Crystal  Space group  System  expt.  Method  Remark  Result
RbKAs2F12  P-1, No. 2  antimony substitutional on arsenic, 1/4 substitution  -  PBEsol  -  length of lattice vector a 5.033 angstrom; unit-cell parameter b 5.036 angstrom; c-axis length 10.09 angstrom; ⟨d⟩ from the doped site to its 6 NNs 1.905 angstrom; relative change in volume per atom 2.162 %
HfNb3C2N2  P-6m2, No. 187  -  -  PBE  -  length of lattice vector a 3.090 angstrom; c-axis length 10.88 angstrom
Cu2InAlSe4  P-3m1  -  -  PBE  -  length of lattice vector a 3.956 angstrom; c-axis length 14.75 angstrom
Pt2SSe2Te  -  two-dimensional structure  -  PBE+D3(BJ)  -  length of lattice vector a 3.770 angstrom; thickness between the outermost atoms 7.714 angstrom
trigermanium tetranitride (Ge3N4)  I-43d, No. 220  antimony substitutional on germanium, 1/12 substitution  -  PBEsol  -  length of lattice vector a 6.893 angstrom; ⟨d⟩ from the doped site to its 4 NNs 2.074 angstrom; relative change in volume per atom 3.646 %
2H-molybdenum(IV) selenide  -  -  a = 3.289, c = 12.96 Å (2H hexagonal, single crystal, single-crystal XRD)  PBE+D3(BJ)  -  length of lattice vector a 3.279 angstrom; c-axis length 12.74 angstrom
Cs2Mg2Br3I3  Pm, No. 6  -  -  PBEsol  -  length of lattice vector a 7.836 angstrom; unit-cell parameter b 6.705 angstrom; c-axis length 7.873 angstrom; ρ 4.285 g cm⁻³; average nearest-neighbor distance 2.972 angstrom; β (conventional cell) 118.9 degrees
titanium (Ti)  -  (10-10)-cut slab, approximately 13 Å thick  -  PBE  -  length of lattice vector a 2.940 angstrom; unit-cell parameter b 4.652 angstrom; average nearest-neighbor distance 2.846 angstrom; thickness between the outermost atoms 10.83 angstrom
GeSi2N4  Cc, No. 9  boron substitutional on silicon (site 2 of 2), B doping level: 12.5%  -  PBEsol  -  length of lattice vector a 6.477 angstrom; unit-cell parameter b 9.295 angstrom; c-axis length 5.651 angstrom; ⟨d⟩ from the doped site to its 4 NNs 1.596 angstrom; relative change in volume per atom -2.629 %
TaW2MoSe8  Pmm2  -  -  r²SCAN+rVV10  -  length of lattice vector a 3.348 angstrom; unit-cell parameter b 13.01 angstrom; c-axis length 5.803 angstrom
ordered Sc0.8Al0.2N  Immm, No. 71  -  -  r2SCAN  -  length of lattice vector a 3.114 angstrom; unit-cell parameter b 4.459 angstrom; c-axis length 15.57 angstrom; ρ 4.253 g cm⁻³; average nearest-neighbor distance 2.176 angstrom; shortest interatomic distance d_min 2.117 angstrom
ordered PbS0.8Se0.2  C2/m, No. 12  -  -  PBE  -  length of lattice vector a 14.16 angstrom; unit-cell parameter b 4.271 angstrom; c-axis length 10.47 angstrom; ρ 7.489 g cm⁻³; average nearest-neighbor distance 3.000 angstrom; β (conventional cell) 119.5 degrees
MgHg2  I4/mmm, No. 139  -  a = 3.838, c = 8.799 Å (MoSi2 type)  PBE  -  length of lattice vector a 3.907 angstrom; c-axis length 8.952 angstrom
HfTaC2  R-3m, No. 166  chlorine substitutional on carbon, Cl doping level: 25%  -  LDA  -  length of lattice vector a 3.189 angstrom; c-axis length 17.91 angstrom; relative change in volume per atom 15.81 %
ordered MgS0.5Te0.5  P3m1, No. 156  -  -  r2SCAN  -  length of lattice vector a 4.291 angstrom; c-axis length 6.982 angstrom
In2Ga3AlSb6  P3m1, No. 156  cadmium substitutional on indium (site 2 of 2), 1/6 substitution  -  r2SCAN  -  length of lattice vector a 4.406 angstrom; ⟨d⟩ from the doped site to its 4 NNs 2.766 angstrom; relative change in volume per atom -0.319 %
FeCoP2S6  C2, No. 5  -  -  rev-vdW-DF2  -  length of lattice vector a 5.788 angstrom; unit-cell parameter b 10.06 angstrom; c-axis length 6.540 angstrom; ρ 3.386 g cm⁻³; average nearest-neighbor distance 2.114 angstrom; β (conventional cell) 108.1 degrees
ordered Hg0.8Zn0.2Te  Cm, No. 8  -  -  PBEsol  -  length of lattice vector a 7.873 angstrom; unit-cell parameter b 4.546 angstrom; c-axis length 18.76 angstrom
Mg3AsSb  Pm, No. 6  -  -  PBEsol  -  length of lattice vector a 4.367 angstrom; unit-cell parameter b 4.610 angstrom; c-axis length 6.514 angstrom
HgZn3S2Te2  Cm, No. 8  bromine substitutional on tellurium (next to 1 Hg and 3 Zn), Br doping level: 25%  -  PBEsol  -  length of lattice vector a 13.94 angstrom; ⟨d⟩ from the doped site to its 4 NNs 2.763 angstrom
Li4Fe4PAs3  Amm2, No. 38  gold substitutional on lithium (next to 5 As and 4 Fe), Au doping level: 12.5%  -  PBEsol  -  length of lattice vector a 3.717 angstrom; unit-cell parameter b 7.433 angstrom; c-axis length 12.04 angstrom; ⟨d⟩ from the doped site to its 9 NNs 2.779 angstrom; relative change in volume per atom 0.382 %
Sn2Si3C4Ge  P3m1, No. 156  nitrogen substitutional on carbon (next to 3 Si and 1 Sn), 1/16 substitution  -  PBE  -  length of lattice vector a 3.447 angstrom; c-axis length 14.41 angstrom; ⟨d⟩ from the doped site to its 4 NNs 2.140 angstrom; relative change in volume per atom 0.273 %
Ta3AlC2  P6_3/mmc, No. 194  -  a = 3.09, c = 19.16 Å  PBE  -  length of lattice vector a 3.101 angstrom; c-axis length 19.26 angstrom
CoNiSi4  R-3m, No. 166  -  -  LDA  -  length of lattice vector a 3.741 angstrom; c-axis length 18.37 angstrom; ρ 5.145 g cm⁻³; average nearest-neighbor distance 2.273 angstrom; shortest interatomic distance d_min 2.258 angstrom
SnSi3  P1  B substituting for Si (site 9 of 9), 1 in 18  -  PBEsol  -  length of lattice vector a 3.902 angstrom; unit-cell parameter b 6.945 angstrom; c-axis length 10.66 angstrom; ⟨d⟩ from the doped site to its 4 NNs 2.197 angstrom; relative change in volume per atom -3.580 %
fergusonite yttrium orthoniobate  C2/c, No. 15  -  a = 7.645, b = 10.999, c = 5.317 Å (structure refinement by Weitzel & Schröcke, on the paper's own axes), density 5.57 g/cm³ (β-fergusonite, calculated from cell)  r2SCAN  -  length of lattice vector a 7.083 angstrom; unit-cell parameter b 10.98 angstrom; c-axis length 5.093 angstrom; ρ 5.527 g cm⁻³; average nearest-neighbor distance 1.952 angstrom; β (conventional cell) 131.8 degrees
NiCdSn2  P-3m1, No. 164  -  -  PBEsol  -  length of lattice vector a 4.210 angstrom; c-axis length 5.383 angstrom; ρ 8.210 g cm⁻³; average nearest-neighbor distance 2.639 angstrom; shortest interatomic distance d_min 2.622 angstrom
AgCu3O2  R-3m, No. 166  mercury substitutional on silver, 1/4 substitution  -  PBE  doubtful  length of lattice vector a 5.720 angstrom; c-axis length 9.622 angstrom
Heusler Ni2MnSb  Fm-3m, No. 225  lithium substitutional on nickel, Li doping level: 25%  -  PBE  -  length of lattice vector a 6.123 angstrom; ⟨d⟩ from the doped site to its 8 NNs 2.677 angstrom; relative change in volume per atom 2.831 %
nickel disilicide (NiSi2)  Fm-3m, No. 225  -  a = 5.41 Å (C1 (CaF2 type))  r2SCAN  -  length of lattice vector a 5.381 angstrom
Si2GeSn  Cm  -  -  PBEsol  -  length of lattice vector a 5.677 angstrom; unit-cell parameter b 5.129 angstrom; c-axis length 5.899 angstrom; ρ 5.406 g cm⁻³; average nearest-neighbor distance 2.535 angstrom; β (conventional cell) 117.7 degrees
rubidium chloride (RbCl)  R-3m, No. 166  biaxially strained by +1% in the (111) plane  -  PBE  -  length of lattice vector a 5.713 angstrom; c-axis length 6.824 angstrom